{"formula": "ordered In0.25Ga0.5Al0.25Sb", "sg": "No. 25", "xc": "PBEsol", "remark": "without LO-TO splitting", "ω_max(Γ) [cm⁻¹]": 320}
{"formula": "ZrSiTe", "sg": "P4/nmm", "xc": "PBEsol", "elastic stiffness coefficient c44 [GPa]": 66.83, "Poisson's ratio from the Hill-averaged bulk and shear moduli": 0.201, "polycrystalline longitudinal sound velocity [km/s]": 4.745, "shear sound speed (polycrystalline) [km/s]": 2.903, "θD from the mean sound velocity [K]": 347.0}
{"formula": "CoNiCu2", "sg": "P4mm", "xc": "LDA", "net magnetic moment μ [Bohr magnetons per atom]": 0.46}
{"formula": "InGa2As3", "sg": "No. 156", "case": "(10-10) in-plane biaxial strain of +0.8%", "xc": "PBE0", "remark": "doubtful: the step to a band edge, which was taken from another method's bands, may not hold here", "calculated lowest direct bandgap [eV]": 1.152}
{"formula": "Ru3Co", "sg": "No. 25", "case": "constrained to the Ru3Ir lattice", "xc": "PBEsol", "remark": "doubtful", "mean carrier speed at the Fermi energy [10⁵ m/s]": 3.492}
{"formula": "Au2BiInO4", "sg": "P-3m1", "xc": "MACE-MPA-0 (machine-learned potential)", "cell volume per atom [Å3/atom]": 17.1}
{"formula": "CoZnOSe", "sg": "No. 156", "case": "constrained to the CoZnOS lattice", "xc": "PBE+U", "net magnetic moment μ [Bohr magnetons per atom]": 0.74}
{"formula": "Hf2Ni2Sn", "sg": "No. 127", "case": "uniaxially strained by +1.5% along [100]", "xc": "PBE", "N(E) within ~0.2 eV of EF [states/eV per atom]": 0.436, "energy difference ΔE with respect to the unstrained lattice [meV atom⁻¹]": 1.691, "applied uniaxial stress (σ > 0 for tension) [GPa]": 2.100}
{"formula": "BaInBO3F2", "sg": "P-62c", "xc": "PBEsol", "effective mass of electrons [m0]": 0.49}
{"formula": "rutile-type iron(II) fluoride", "case": "+2% strain along the [100] axis, no transverse cell relaxation", "xc": "PET-OMat-S (machine-learned potential)", "energy difference ΔE with respect to the unstrained lattice [meV atom⁻¹]": 1.726, "applied uniaxial stress (σ > 0 for tension) [GPa]": 2.163}
{"formula": "ordered CuS0.5Se0.5", "sg": "No. 156", "xc": "PET-OMat-S (machine-learned potential)", "formation energy [eV per atom]": -0.17}
{"formula": "ordered Mg0.5Hg0.5Br2", "case": "atomically thin sheet", "xc": "PBE", "E_vac − E_CBM [eV]": 4.57}
{"formula": "bcc potassium", "xc": "PBEsol", "B0 [GPa]": 4, "experimental value": "bulk modulus 3.2 GPa (experimental value quoted from Kittel's table)"}
{"formula": "copper antimony ditelluride (CuSbTe2)", "sg": "No. 166", "xc": "PW91", "N(E) within ~0.2 eV of EF [states/eV per atom]": 0.342}
{"formula": "Ga4TeSeS2", "sg": "Pm", "xc": "PBEsol+SOC", "calculated lowest direct bandgap [eV]": 1.403}
{"formula": "LaRu2Ge2", "sg": "No. 139", "xc": "MS2", "N(E) within ~0.2 eV of EF [states/eV per atom]": 0.448}